Computed values

[GAM] Sn2In5 (C2/m) (remark: doubtful): density of states within about 0.2 eV of the Fermi level = 0.470 states/eV per atom
[r2SCAN] Zr4N3O (Cmmm): formation energy = -2.16 eV per atom
[HLE17] HgPbCaO2Cl2 (Cm): hole mass (harmonic mean over directions) = 1.830 m_e
[r2SCAN] GaRuO3 (R-3): density of states within about 0.2 eV of the Fermi level = 0.323 states/eV per atom, spin polarisation near the Fermi level = -100 %, largest spin moment on one atom = 0.880 μB
[MACE-MPA-0 (machine-learned potential)] TiFe3 (Pm-3m): formation energy = -0.11 eV per atom
[PET-OMAD-S (machine-learned potential)] Al5CuIrTi (P3m1), +3% (0001) biaxial strain, out-of-plane dimension fixed: energy relative to the unstrained cell = 23.62 meV/atom, mean in-plane stress, positive in tension = 7.748 GPa
[SCAN] BaLaTi2O5 (P4/mmm): density of states within about 0.2 eV of the Fermi level = 0.381 states/eV per atom
[HSE06] Mg3TiRh4 (P4/mmm): calculated band gap = 0.00 eV
[vdW-DF-C09] InAg2CuY4 (R-3m) (remark: doubtful: it includes the strain energy of another functional's geometry): formation energy = -0.36 eV per atom
[r2SCAN] MgCa3Ge6 (Pm): density of states within about 0.2 eV of the Fermi level = 0.155 states/eV per atom
[PBEsol] Mn2GaLiO6 (R3), magnetic moments reversed on every other (0001) plane: volume = 9.0 Å³ per atom
[OFR2] Ag3NiCo2 (P3m1): magnetic moment = 0.70 μB per atom
[r²SCAN+D4+SOC] CdCu2SiS2Se2 (C2), [100]–[010] shear strain: +1.5%: hole mass (harmonic mean over directions) = 0.428 m_e, energy relative to the unstrained cell = 0.573 meV/atom, shear stress = 0.601 GPa
[HSE06] Cu4MnS5 (I-4), +2% (001) biaxial strain: density of states within about 0.2 eV of the Fermi level = 0.272 states/eV per atom, spin polarisation near the Fermi level = 98.09 %, largest spin moment on one atom = 3.327 μB
[LAK] PtSnNbS6 (P3m1): density of states within about 0.2 eV of the Fermi level = 0.260 states/eV per atom
[PBEsol] Al3FeRu4 (P4/mmm), -1.5% [001] uniaxial strain: volume = 12.9 Å³ per atom
[rev-vdW-DF2] Cd2Sn2TeSSe2 (Cm): volume = 27.0 Å³ per atom
[PET-MAD-S 1.6 (machine-learned potential)] CaGeTe2 (P4/mmm): lowest optical phonon at the zone centre (negative if imaginary) = -120.1 cm⁻¹
[r²SCAN50] barium orthosilicate (P21/m), -1.2% (100) biaxial strain: calculated smallest direct gap = 9.250 eV
[PBEsol] β′-ZnAg (remark: without LO-TO splitting): highest zone-center phonon = 163 cm⁻¹
[r²SCAN+D4] CH6F6N3As (R-3m): electron effective mass = 0.99 electron masses
[SevenNet-l3i5 (machine-learned potential)] Ba3Mn2O7 (Imm2) (remark: doubtful): volume = 14.6 Å³ per atom
[PET-OMat-S (machine-learned potential)] BeHg2Te3 (P-3m1) (remark: without LO-TO splitting): highest zone-center phonon = 231 cm⁻¹
[PBEsol] Ni5FeV2 (Cmmm): density = 8.659 g/cm³, mean distance to the nearest neighbour = 2.442 Å, lattice constant a = 4.907 Å, lattice constant b = 7.215 Å, lattice constant c = 4.888 Å, mean distance from the Ni site to its 12 nearest neighbours = 2.483 Å
[PBEsol] chalcopyrite CuBS2: hole mass (harmonic mean over directions) = 0.596 m_e
[WC] CaF2-type cobalt disilicide: volume = 12.5 Å³ per atom; vs experiment: volume = 12.87 Å³/atom (diffraction)
[BLYP] Mn2ZrP2 (I4/mmm): density of states within about 0.2 eV of the Fermi level = 0.784 states/eV per atom
[vdW-DF-cx] MoTa2Se4Te2 (P-6m2) (remark: doubtful: it includes the strain energy of another functional's geometry): formation energy = -0.59 eV per atom
[MACE-MPA-0 (machine-learned potential)] Al2MgGeO6 (R3): formation energy = -2.70 eV per atom
[HSE06] LiLuPtGe (F-43m), on the lattice of LiLuNiGe: calculated smallest direct gap = 1.859 eV
[PET-OMat-S (machine-learned potential)] Al3GaB2N6 (P3m1): shear modulus (Hill average) = 101.5 GPa, Young's modulus (Hill average) = 263.4 GPa, elastic constant C11 = 333.6 GPa, elastic constant C12 = 181.1 GPa, elastic constant C13 = 99.22 GPa, elastic constant C33 = 534.6 GPa
[r²SCAN+D3(BJ)] V2ReS6 (Cm), +0.75% uniaxial strain along [010]: lattice constant a = 5.418 Å, lattice constant b = 9.473 Å, lattice constant c = 6.203 Å, density = 5.242 g/cm³, mean distance to the nearest neighbour = 2.336 Å, shortest distance from V to its first shell of neighbours = 2.332 Å